Computed values

* MoNbCN (P-3m1), superlattice with a 2 + 2 repeat: PBEsol mean atomic volume 10.5 Å³/atom
* TaCd2N3 (Cmc2_1): PBEsol mean atomic volume 15.2 Å³/atom
* α-GaAgO2: r2SCAN+D3(BJ) mean atomic volume 11.8 Å³/atom; vs measured: GaAgO2 (Pna21): volume = 13.59 Å³/atom (293 K, diffraction)
* TiZrS2 (Pmma), superlattice with a 1 + 1 repeat: r2SCAN mean atomic volume 16.3 Å³/atom
* In2Cd2AuRh (P4mm), superlattice with a 3 + 3 repeat: PBEsol mean atomic volume 21.7 Å³/atom
* CuHf (P4/nmm): HSE06 mean atomic volume 17.1 Å³/atom
* PdLaGe2Si (I4mm): PET-OMat-S (machine-learned potential) mean atomic volume 19.8 Å³/atom
* HgCdPb2S3Se (R3m), superlattice with a 2 + 2 repeat: PBEsol mean atomic volume 23.4 Å³/atom
* Zn2Rb2AsP (P-3m1), superlattice with a 2 + 2 repeat: PET-MAD-S 1.6+D3(BJ) (machine-learned potential) mean atomic volume 26.5 Å³/atom
* ZnAuAgGeTe4 (I-4), superlattice with a 1 + 1 repeat: PET-OMat-S (machine-learned potential) mean atomic volume 31.2 Å³/atom
* W4TiHfN2 (P2_1/m), superlattice with a 2 + 2 repeat: PBEsol mean atomic volume 13.2 Å³/atom
* Bi2O3 (P-3m1): MS1 mean atomic volume 15.5 Å³/atom; vs measured: Bi2O3 (P-421c): volume = 16.91 Å³/atom (diffraction)
* TaNbV2Cr2 (Imm2), 1 + 1 superlattice: r2SCAN mean atomic volume 14.3 Å³/atom
* CaBaO4 (Cmme), superlattice with a 2 + 2 repeat: r2SCAN mean atomic volume 14.5 Å³/atom
* Ti2CaSrO6 (P4/mmm), superlattice with a 1 + 1 repeat: PET-OMat-S (machine-learned potential) mean atomic volume 12.0 Å³/atom
* WMoP2Br2 (P3m1): r2SCAN+rVV10 mean atomic volume 19.2 Å³/atom
* NiPtZn6 (P4/mmm), 1 + 1 superlattice: vdW-DF3-opt2 mean atomic volume 13.3 Å³/atom
* Ir3PtCoNi (Pm), 1 + 1 superlattice: PBEsol mean atomic volume 13.3 Å³/atom
* In6AuAgLa2 (P4mm), superlattice with a 2 + 2 repeat: vdW-DF3-opt1 mean atomic volume 25.0 Å³/atom
* NiCu (P-3m1), superlattice with a 2 + 2 repeat: CHGNet 0.3.0 (machine-learned potential) mean atomic volume 11.2 Å³/atom
* Ir4CoFeMo2 (Pmmm), superlattice with a 1 + 1 repeat: MACE-MPA-0 (machine-learned potential) mean atomic volume 13.8 Å³/atom
* Pt4NiCu3 (P4/mmm): EAM (force field) mean atomic volume 12.7 Å³/atom
* PdVTa (P2_1/m), superlattice with a 2 + 2 repeat: PBEsol mean atomic volume 15.1 Å³/atom
* Co2LaBC (I4mm): SevenNet-l3i5 (machine-learned potential) mean atomic volume 13.0 Å³/atom